DFT results

Calculations on Ge3C (#115) (+2% strain applied along the [100] axis) with DFT-PBE yield a lattice parameter c of 5.274 Å, a mass per unit volume of 5.377 g/cm3, an average nearest-neighbour interatomic distance of 2.196 Å, a shortest C–neighbor distance in the first coordination shell of 2.117 Å, a longest C–neighbour distance in the first coordination sphere of 2.145 Å and a mean transverse strain ε_trans of -0.503 %.

With DFT-r2SCAN, we obtain for high quartz (silicon dioxide) (+0.5% strain applied along the [11-20] axis) a lattice parameter c of 5.530 Å, a mass per unit volume of 2.429 g/cm3, an average nearest-neighbour interatomic distance of 1.609 Å, a shortest Si–neighbor distance in the first coordination shell of 1.609 Å, a longest Si–neighbour distance in the first coordination sphere of 1.610 Å and a mean transverse strain ε_trans of -0.162 %. In experiments on unstrained SiO2 (β-quartz, P6222), a = 4.999, c = 5.459 Å and the density is 2533 kg/m³ (high-temperature phase).

With DFT-PBEsol, we obtain for In3Ga2AlAs6 (#115) (+1.2% strain applied along the [100] axis) a lattice parameter c of 17.54 Å, a mass per unit volume of 5.208 g/cm3, an average nearest-neighbour interatomic distance of 2.516 Å, a shortest As–neighbor distance in the first coordination shell of 2.476 Å, a longest As–neighbour distance in the first coordination sphere of 2.624 Å and a mean transverse strain ε_trans of -0.316 %.

With DFT-PBEsol, we obtain for TiPdZn2 (#123) (-0.8% biaxial strain parallel to (100)) a lattice parameter c of 6.367 Å, a mass per unit volume of 8.242 g/cm3, an average nearest-neighbour interatomic distance of 2.624 Å, a shortest Pd–neighbor distance in the first coordination shell of 2.592 Å, a longest Pd–neighbour distance in the first coordination sphere of 2.592 Å and a (100) out-of-plane strain of 1.380 %.

With DFT-r2SCAN, we obtain for matlockite-type BaFCl (under 4.5 GPa pressure) (remark: doubtful) a lattice parameter c of 7.049 Å. Experiment gives BaFCl (PbFCl type, P4/nmm) at ambient pressure c = 7.225 Å.

Calculations on LaBiAl2O6 (#121) (+0.75% strain applied along the [100] axis) with DFT-r2SCAN yield a lattice parameter c of 7.594 Å, a mass per unit volume of 7.625 g/cm3, an average nearest-neighbour interatomic distance of 2.020 Å, a shortest La–neighbor distance in the first coordination shell of 2.513 Å, a longest La–neighbour distance in the first coordination sphere of 2.862 Å and a mean transverse strain ε_trans of -0.172 %.

Calculations on CaPbSn2O6 (Pmm2) with DFT-PBE (remark: doubtful) yield a lattice parameter c of 4.175 Å.

Calculations on Tl2Te5 (#87) (+0.8% biaxial strain parallel to (110)) with DFT-PBEsol yield a lattice parameter c of 7.442 Å, a mass per unit volume of 7.352 g/cm3, an average nearest-neighbour interatomic distance of 2.913 Å, a shortest Tl–neighbor distance in the first coordination shell of 2.897 Å, a longest Tl–neighbour distance in the first coordination sphere of 2.899 Å and a (110) out-of-plane strain of -0.334 %.

Calculations on ordered Ti2In0.5Al0.5O (#187) (-1.6% biaxial strain parallel to (10-10)) with DFT-PBE yield a lattice parameter c of 13.98 Å, a mass per unit volume of 5.604 g/cm3, an average nearest-neighbour interatomic distance of 2.297 Å, a shortest In–neighbor distance in the first coordination shell of 2.925 Å, a longest In–neighbour distance in the first coordination sphere of 3.013 Å and a (10-10) out-of-plane strain of 1.488 %.

Calculations on CeAlGe (#109) (-3% strain applied along the [100] axis) with DFT-PBEsol yield a lattice parameter c of 14.84 Å, a mass per unit volume of 6.218 g/cm3, an average nearest-neighbour interatomic distance of 2.677 Å, a shortest Al–neighbor distance in the first coordination shell of 2.420 Å, a longest Al–neighbour distance in the first coordination sphere of 2.446 Å and a mean transverse strain ε_trans of 0.960 %. In experiments on unstrained CeAlGe (LaPtSi-type tetragonal, I41md), a = 4.292, c = 14.75 Å (single crystal, 250 K, single-crystal x-ray diffraction).

Calculations on RhCo4Ag (#174) (+1.5% biaxial strain parallel to (10-10)) with DFT-PBE yield a lattice parameter c of 4.250 Å, a mass per unit volume of 9.544 g/cm3, an average nearest-neighbour interatomic distance of 2.541 Å, a shortest Rh–neighbor distance in the first coordination shell of 2.594 Å, a longest Rh–neighbour distance in the first coordination sphere of 2.681 Å and a (10-10) out-of-plane strain of -1.295 %.

Calculations on ordered Ba0.5Sr0.5NbO3 (#123) (+1% biaxial strain parallel to (100)) with DFT-PBE yield a lattice parameter c of 8.251 Å, a mass per unit volume of 6.045 g/cm3, an average nearest-neighbour interatomic distance of 2.217 Å, a shortest O–neighbor distance in the first coordination shell of 2.031 Å, a longest O–neighbour distance in the first coordination sphere of 2.094 Å and a (100) out-of-plane strain of -0.495 %.

With PBE+D3(BJ), we obtain for ZrMoS4 (P-6m2) (+0.75% uniaxial strain along [11-20]) a lattice parameter c of 12.01 Å, a mass per unit volume of 4.505 g/cm3, an average nearest-neighbour interatomic distance of 2.483 Å, a shortest Zr–neighbor distance in the first coordination shell of 2.525 Å, a longest Zr–neighbour distance in the first coordination sphere of 2.527 Å and a mean transverse strain ε_trans of -0.199 %.

Calculations on Zr2Nb4C3N3 (#156) (-1.2% biaxial strain parallel to (10-10)) with DFT-PBE yield a lattice parameter c of 16.17 Å, a mass per unit volume of 7.807 g/cm3, an average nearest-neighbour interatomic distance of 2.209 Å, a shortest Zr–neighbor distance in the first coordination shell of 2.225 Å, a longest Zr–neighbour distance in the first coordination sphere of 2.345 Å and a (10-10) out-of-plane strain of 0.711 %.

Calculations on CaCdF4 (#123) (+0.8% biaxial strain parallel to (100)) with DFT-PBE yield a lattice parameter c of 5.538 Å, a mass per unit volume of 4.538 g/cm3, an average nearest-neighbour interatomic distance of 2.375 Å, a shortest F–neighbor distance in the first coordination shell of 2.375 Å, a longest F–neighbour distance in the first coordination sphere of 2.397 Å and a (100) out-of-plane strain of -0.817 %.

With DFT-r2SCAN, we obtain for TaWAl10 (#149) (+1.2% strain applied along the [11-20] axis) a lattice parameter c of 8.884 Å, a mass per unit volume of 5.638 g/cm3, an average nearest-neighbour interatomic distance of 2.748 Å, a shortest Al–neighbor distance in the first coordination shell of 2.735 Å, a longest Al–neighbour distance in the first coordination sphere of 2.887 Å and a mean transverse strain ε_trans of -0.251 %.

Calculations on ordered MnSi0.25Ge0.75 (#146) (-3% biaxial strain parallel to (11-20)) with DFT-PBE yield a lattice parameter c of 7.847 Å.

Calculations on BAs (boron monoarsenide) (#194) (+4.5% strain applied along the [11-20] axis) with rev-vdW-DF2 (remark: doubtful) yield a lattice parameter c of 7.411 Å.

Calculations on ordered GeSe0.75Te0.25 (#6) (-1% biaxial strain parallel to (001)) with r²SCAN+rVV10 (remark: doubtful: two programs disagree under rev-vdW-DF2) yield a lattice parameter c of 11.21 Å, a longest Ge–neighbour distance in the first coordination sphere of 2.779 Å and a (001) out-of-plane strain of 0.554 %.

Calculations on Tl3AsS3 (R3m) (-1% biaxial strain in the (11-20) plane) with DFT-PBEsol yield a lattice parameter c of 6.905 Å, a mass per unit volume of 7.327 g/cm3, an average nearest-neighbour interatomic distance of 2.581 Å, a shortest As–neighbor distance in the first coordination shell of 2.266 Å, a longest As–neighbour distance in the first coordination sphere of 2.271 Å and a (11-20) out-of-plane strain of 0.935 %. Experiment gives unstrained Tl3AsS3 (ellisite, R3m) a = 9.571, c = 6.989 Å (hexagonal axes, X-ray diffraction) and a density of 7.18 g/cm³ (calculated from X-ray cell).

Calculations on Pb3Hf2TiO9 (#6) with DFT-r2SCAN (remark: doubtful) yield a lattice parameter c of 12.15 Å.

Calculations on AuCuSn2 (#164) (+1.5% biaxial strain parallel to (10-10)) with DFT-PBEsol yield a lattice parameter c of 5.312 Å, a mass per unit volume of 10.07 g/cm3, an average nearest-neighbour interatomic distance of 2.685 Å, a shortest Sn–neighbor distance in the first coordination shell of 2.714 Å, a longest Sn–neighbour distance in the first coordination sphere of 2.836 Å and a (10-10) out-of-plane strain of -1.778 %. Experiment gives unstrained AuCuSn2 (P-3m1) a = 4.26, c = 5.269 Å (single crystal, X-ray diffraction).

With DFT-PBEsol, we obtain for Fe2Co3Pt3 (#99) (-1% strain applied along the [100] axis) a lattice parameter c of 7.210 Å, a mass per unit volume of 14.50 g/cm3, an average nearest-neighbour interatomic distance of 2.507 Å, a shortest Fe–neighbor distance in the first coordination shell of 2.443 Å, a longest Fe–neighbour distance in the first coordination sphere of 2.796 Å and a mean transverse strain ε_trans of 0.390 %.

With DFT-PBE, we obtain for rutile titania (#136) (-1.5% biaxial strain parallel to (100)) a lattice parameter c of 2.919 Å, a mass per unit volume of 4.201 g/cm3, an average nearest-neighbour interatomic distance of 1.945 Å, a shortest O–neighbor distance in the first coordination shell of 1.945 Å, a longest O–neighbour distance in the first coordination sphere of 2.005 Å and a (100) out-of-plane strain of 1.834 %. In experiments on unstrained TiO2 (rutile, P42/mnm), a = 4.58, c = 2.95 Å and the density is 4.24 g/cm³ (specific gravity of mineral).